DFT results

LaSc(BO3)2 (R-3c)
functional: r²SCAN
volume: 11.8 Å³/atom

InIr<sub>2</sub>NbS<sub>6</sub> (R3)
functional: r2SCAN+rVV10
density: 5.85 g/cm3
decomposition energy (negative if stable): 219 meV/atom
cohesive energy per atom: 4.89 eV per atom

MnTcI<sub>6</sub> (P-31m), double counting: following, kelvin: 600
functional: PBEsol+DMFT at 600 K
minimum of the magnetic-ion character at the VBM and at the CBM (DMFT, 0 if gapless or if the gap is set by a wide band): 26 %

Ti4Nb3Ga (Im-3m)
functional: PBE
density: 6.59 g/cm3
decomposition energy (negative if stable): 90 meV/atom
cohesive energy per atom: 5.66 eV per atom
density of states at the Fermi level: 1.86 per eV per atom

Fe<sub>2</sub>NiIrPt (P4mm)
functional: r²SCAN
remark: the magnetic order is undecided
max. atomic moment: 3.36 μ_B
magnetization: 0.11 T
magnitude of the spin polarization at the Fermi level: 1 %
energy advantage of parallel spin alignment over the best alternative arrangement: -30 meV per magnetic atom

YFeNi<sub>4</sub> (Cmmm)
functional: PBEsol
magnetic moment: 0.65 μB/atom
measured: YFeNi4 (alloy, P6/mmm): saturation moment per atom 0.6667 μB (4 K, magnetometry up to 21 kOe)

K<sub>4</sub>Au<sub>3</sub>I (R-3m)
functional: HSE06
calculated energy gap: 1.19 eV

Si(CN<sub>2</sub>)<sub>2</sub> (P-4n2)
functional: PBE
volume: 20.2 Å³/atom